Computed values

crystal	symmetry	case	observed	method	remark	result
Br$_2$Cl$_4$Rb$_2$Zr	I4/m, tetragonal	In$_{Zr}$, on 1 of 4 sublattice sites	-	DFT-r2SCAN	-	largest spin moment on one atom 0.119 μB
Sr2Bi2O5	Pnma	Sb substituting for Bi (site 1 of 2), 1 in 8	-	DFT-HSE06	-	lattice constant a 14.55 Å; lattice constant b 6.155 Å; lattice constant c 7.672 Å; mean distance from the doped site to its 3 nearest neighbours 1.944 Å; change in volume per atom -0.359 %
cubic BaMoO$_3$	-	Nb$_{Ba}$, on 1 of 8 sublattice sites	-	OFR2	doubtful: the cell's symmetry or starting geometry may have kept it from a lower structure	density of states within about 0.4 eV of the Fermi level 0.475 states/eV per atom
HfN$_7$NbZr$_5$	R3m, rhombohedral	Hf$_{Zr}$[0] (site 4 of 5), 42-atom supercell	-	DFT-HSE06	-	density of states within about 0.4 eV of the Fermi level 0.284 states/eV per atom
CuLaSe$_3$Sr	P2$_1$/m, monoclinic	-	-	DFT-r2SCAN	-	volume 27.6 Å³ per atom
AuNbPt(001) surface	Cmcm, orthorhombic	9.2-Å-thick slab	-	DFT (LDA)	-	work function 5.20 eV
beta-lithium orthotantalate	-	Se$_{O}$ (site 4 of 4), on 1 of 16 sublattice sites	-	MACE-MPA-0 (machine-learned potential)	-	substitution energy 5.34 eV
Zn3GeSb4	I-42m	neutral Zn vacancy (site 1 of 2), 32-atom cell, from the pure elements	-	DFT-HSE06	doubtful: it includes the strain energy of another functional's geometry	defect formation energy 1.42 eV
BaSr3Ta4Ir4	I4mm	-	-	PET-MAD-S 1.6 (machine-learned potential)	-	energy of formation -0.43 eV per atom
Ag$_2$KSbSe$_4$(100) surface	I$\bar{4}$2m, tetragonal	7.0-Å-thick slab	-	DFT-HSE06	-	distance between the film's outermost nuclei 6.522 Å; shortest distance between two atoms 2.478 Å
Ga$_3$Pt$_3$Sc(10$\bar{1}$1) surface	R$\bar{3}$, rhombohedral	11.0-Å-thick slab	-	r²SCAN+rVV10	-	surface energy 1.65 J/m²
AgCaSr(001) surface	C2/m, monoclinic	21.7-Å-thick slab	-	DFT-HSE06	-	work function 2.75 eV
AlGaSb$_2$(100) surface	Pmn2$_1$, orthorhombic	8.7-Å-thick slab	-	HSEsol+SOC	-	calculated smallest direct gap 1.660 eV
Pb$_2$Pt(100) surface	I4/mcm, tetragonal	7.0-Å-thick slab	-	DFT-PBEsol	-	surface energy 0.46 J/m²
Cl$_2$Mg$_2$Se	P$\bar{3}$m1, trigonal	-	-	rev-vdW-DF2	-	shear modulus (Hill average) 16.94 GPa; Young's modulus (Hill average) 42.74 GPa; Poisson's ratio (Hill average) 0.262; longitudinal speed of sound in a polycrystal 4.164 km/s; transverse speed of sound in a polycrystal 2.365 km/s; elastic Debye temperature 280.4 K
Rh4Zn3Sb	I4/mmm	-	-	DFT-PBEsol	without LO-TO splitting	top optical phonon 230 cm⁻¹
lead hafnate	R3m, rhombohedral	V$_{Pb}$[0], 35-site supercell, all Δμ = 0 relative to the elemental phases	-	MACE-MPA-0+D3(BJ) (machine-learned potential)	-	defect formation energy 3.27 eV
Th3P4-type As$_4$Pa$_3$	-	Bi$_{As}$, on 1 of 16 sublattice sites	-	PET-MAD-S 1.6 (machine-learned potential)	-	substitution energy 2.01 eV
Mo$_3$Se$_6$Te$_2$W	Cm, monoclinic	Bi$_{Se}$ (site 1 of 3), on 1 of 12 sublattice sites	-	optB88-vdW	-	calculated widest gap near the Fermi level 0.717 eV; calculated gap between filled and empty levels 0.000 eV
BaIr$_2$	P4$_3$32, cubic	-	-	SevenNet-l3i5 (machine-learned potential)	-	energy of formation -0.11 eV per atom
CdMgTe$_4$Zn$_2$	R3m, rhombohedral	-	-	PET-OMat-S (machine-learned potential)	without LO-TO splitting	top optical phonon 263 cm⁻¹
Ca$_2$MgO$_8$V$_2$	R$\bar{3}$m, rhombohedral	-	-	DFT-r2SCAN	doubtful: the cell and its end members may not have kept one structure	energy of mixing from Ca3V2O8 and Mg3V2O8 in the R-3m structure 60.58 meV/atom
RaCoN3	C2/m	-	-	PET-MAD-S 1.6 (machine-learned potential)	-	lowest optical phonon at the zone centre (negative if imaginary) 59.49 cm⁻¹
Ga$_9$Sc$_2$Ti	P4/mmm, tetragonal	Ti$_{Ga}$[0] (site 3 of 4), 24-site supercell, all Δμ = 0 relative to the elemental phases	-	PET-OMat-S (machine-learned potential)	-	defect formation energy 0.25 eV
TaNb8	I4/mmm	-	-	DFT-PBEsol	without LO-TO splitting	top optical phonon 192 cm⁻¹
CuMg$_5$Ni$_2$O$_8$	P4/mmm, tetragonal	V$_{Ni}$[0] (site 1 of 2), 32-atom supercell	-	MS1	-	density of states within about 0.4 eV of the Fermi level 0.124 states/eV per atom; spin polarisation near the Fermi level 14.42 %; net spin moment of the cell 4.896 μB; largest spin moment on one atom 1.695 μB
Fe2CoNi	R3m	-	-	DFT-PBEsol	-	density of states within about 0.2 eV of the Fermi level 1.337 states/eV per atom; mean Fermi velocity 2.159 10⁵ m/s; spin polarisation near the Fermi level -36.79 %; largest spin moment on one atom 2.458 μB
ScHf2Si2	P4/mbm	-	-	DFT-r2SCAN	-	energy of formation -0.79 eV per atom
InPt$_2$Sn$_3$Sr$_2$(010) surface	Cm, monoclinic	4.4-Å-thick slab	-	DFT-r2SCAN	doubtful	density of states within about 0.2 eV of the Fermi level 0.515 states/eV per atom
MgS$_3$Se$_3$Zn$_5$	Cm, monoclinic	V$_{Se}$[0] (site 1 of 3), 36-site supercell, all Δμ = 0 relative to the elemental phases	-	r²SCAN+SOC	doubtful: it includes the strain energy of another functional's geometry	defect formation energy 4.02 eV
CoSiV	P$\bar{6}$2m, hexagonal	neutral antisite vanadium on the Co sublattice, 27-site supercell, all Δμ = 0 relative to the elemental phases	-	PET-OMat-S (machine-learned potential)	-	defect formation energy 0.27 eV
scandium sesquisulfide	Fddd, orthorhombic	Bi$_{S}$ (site 1 of 2), on 1 of 24 sublattice sites	undoped Sc2S3 (Fddd): band gap = 2.53 eV (powder, diffuse reflection spectroscopy)	DFT-HSE06	-	calculated widest gap near the Fermi level 0.410 eV; calculated gap between filled and empty levels 0.000 eV; net spin moment of the cell 1 μB; largest spin moment on one atom 0.348 μB